Calculated properties

Sc2ReOs5B2 [No. 127]; r2SCAN; volume: 13 Å³/atom
CaMnTiN3 [No. 12]; r2SCAN+rVV10; volume: 11 Å³/atom
Ta3Mo3C [No. 129], non-spin-polarized; r2SCAN; volume: 15 Å³/atom
marcasite FeTe2 [Pnnm]; r2SCAN; volume: 21 Å³/atom [lab value: volume = 21.44 Å³/atom (diffraction)]
Cr3ZnB [Cmcm]; r2SCAN; volume: 12 Å³/atom
VPdAu [No. 44]; r2SCAN; volume: 15 Å³/atom
K3Na3Ba2Sr4Ir18Ge18 [Cmm2]; r2SCAN; volume: 21 Å³/atom
Ag3ZrNbS5 [P-1]; r2SCAN+rVV10; volume: 20 Å³/atom
θ-aluminum(III) oxide; r2SCAN; volume: 9 Å³/atom [lab value: volume = 9.37 Å³/atom (diffraction)]
BiSb2Se5 [No. 12]; r2SCAN+rVV10; volume: 28 Å³/atom
Cu3Ga2P4 [Amm2]; r2SCAN+rVV10; volume: 17 Å³/atom
SrMnO2 [Pca21]; r2SCAN; volume: 15 Å³/atom
Ti7V6N12 [No. 148]; r2SCAN; volume: 9 Å³/atom
Mn4AsPo2 [I4/mmm]; r2SCAN; volume: 26 Å³/atom
Ni2CrRuO6 [No. 148]; r2SCAN+U; volume: 10 Å³/atom
BiIn3Te6 [No. 166]; r2SCAN+rVV10; volume: 32 Å³/atom
Ca3ZnCoO6 [R-3c]; r2SCAN+U; volume: 11 Å³/atom
GdZrO4 [P21/c]; r2SCAN; volume: 12 Å³/atom
BaHgGe2O6 [No. 15]; r2SCAN; volume: 15 Å³/atom
Pa2Se3 [Pnma]; r2SCAN; volume: 25 Å³/atom
VRu2B [No. 14], non-spin-polarized; r2SCAN; volume: 11 Å³/atom
BeB2O4 [No. 7]; r2SCAN; volume: 7 Å³/atom
monoclinic thallium gallium selenide [No. 15]; r2SCAN+rVV10; volume: 28 Å³/atom [lab value: volume = 28.00 Å³/atom (diffraction)]
ZnTi2GeS6 [Pna21]; r2SCAN+rVV10; volume: 19 Å³/atom
LiRhSn [No. 194]; r2SCAN; volume: 16 Å³/atom
NaTcO(AsO4) [No. 33]; r2SCAN; volume: 14 Å³/atom
TiGaSn [No. 123]; r2SCAN; volume: 20 Å³/atom
Cr3ReO8 [No. 164]; HSE06; volume: 10 Å³/atom
Lu2NiO4 [No. 4]; r2SCAN+U; volume: 12 Å³/atom
MgCoPdO3 [No. 10], non-spin-polarized; r2SCAN+U; volume: 10 Å³/atom
MgTa2N4 [Fd-3m]; r2SCAN; volume: 12 Å³/atom
HfAlC [No. 51]; r2SCAN; volume: 14 Å³/atom